HSE06 predicts that NaAgCuAuS2 (No. 13) has a formation energy of -0.49 eV/atom.
r2SCAN+rVV10 gives MoSbO5 (No. 7) a formation energy of -1.85 eV/atom.
r2SCAN gives Sr2CoRh (No. 160) a formation energy of -0.10 eV/atom.
HSE06 gives Al3P3N8 (P-1) (no spin) a volume of 10.6 Å³/atom.
r2SCAN+rVV10 gives YAu3P2 (No. 164) a net magnetic moment of 0.00 μB/atom.
r2SCAN predicts that GeMoO4 (No. 13) has a volume of 10.0 Å³/atom.
r2SCAN+rVV10 predicts that MoO2 (No. 194) has a formation energy of -2.07 eV/atom. In the lab, MoO2 (P21/c) shows a formation enthalpy of -587.9 kJ/mol (298 K, Kubaschewski thermochemical tables).
r2SCAN predicts that Ni4SnAs3 (No. 63) has a bulk modulus of 142 GPa.
r2SCAN gives KFeSe2 (No. 15) a shear modulus of 11 GPa and a Young's modulus of 30 GPa.
revTPSS gives YB4 (No. 127) a volume of 10.0 Å³/atom. Measurements on YB4 (P4/mbm) find a volume of 10.16 Å³/atom (diffraction).
r2SCAN predicts that YMn3Ni2 (P6/mmm) has a shear modulus of 61 GPa and a Young's modulus of 152 GPa.
r2SCAN+U predicts that Y3MnO6 (C2/m) (remark: the magnetic order is undecided) has a largest atomic moment of 3.32 μB, a magnetisation of 0.00 T and a lead of parallel spins over the best other order of -2 meV per magnetic atom.
r2SCAN+U predicts that SrMnGa2O6 (C2/c) (remark: the magnetic order is undecided) has a largest atomic moment of 2.64 μB, a magnetisation of 0.27 T and a lead of parallel spins over the best other order of 0.0 meV per magnetic atom.
r2SCAN+rVV10 predicts that Sn2GeAs4 (C2/m) has a formation energy of -0.03 eV/atom.
r2SCAN+rVV10 predicts that Bi2O2(SeO3) (No. 1) (ISPIN = 1) has a density of 8.09 g/cm³ and a cohesive energy of 3.97 eV/atom.
r2SCAN gives CrFeGe (No. 123) a density of 7.12 g/cm³, an energy above competing phases of 92 meV/atom, a cohesive energy of 3.96 eV/atom and a states at Fermi level of 0.44 per eV per atom.